garnet-type Co₃Al₂Si₃O₁₂ | revPBE | spin moment per Co atom: 2.57 Bohr magnetons
CoPt₃ (Pm3̄m, cubic) | r2SCAN+rVV10 | spin moment per Co atom: 2.28 Bohr magnetons | spin moment per Pt atom: 0.30 Bohr magnetons [experimental value: ordered moment 1.64 μB (for Co, polarized neutron diffraction), ordered moment 0.26 μB (for Pt, polarized neutron diffraction)]
Co2MnSn (Fm-3m) | rev-vdW-DF2 | spin moment per Co atom: 0.99 Bohr magnetons | spin moment per Mn atom: 3.12 Bohr magnetons [experimental value: ordered moment 0.75 μB (L2_1, for Co), ordered moment 3.6 μB (L2_1, for Mn)]
full-Heusler Co₂TiGa | r²SCAN | spin moment per Co atom: 1.19 Bohr magnetons
FeSi-type cobalt monosilicide | r2SCAN-L | spin moment per Co atom: 0.00 Bohr magnetons
Co₂Al₅ (P6₃/mmc, hexagonal) | GGA-PBE | spin moment per Co atom: 0.00 Bohr magnetons
cattierite (cobalt disulfide) | LDA | spin moment per Co atom: 0.00 Bohr magnetons [experimental value: ordered moment 0.9 μB (pyrite, for Co, 2 K)]
TiCoSn (F4̄3m, cubic) | GGA-PBE | spin moment per Co atom: 0.34 Bohr magnetons
Heusler Co₂FeSi | OFR2 | spin moment per Co atom: 1.44 Bohr magnetons | spin moment per Fe atom: 2.89 Bohr magnetons [experimental value: ordered moment 1.2 μB (L2_1 full Heusler, for Co, 300 K, XMCD at L2), ordered moment 2.6 μB (L2_1 full Heusler, for Fe, 300 K, XMCD at L2)]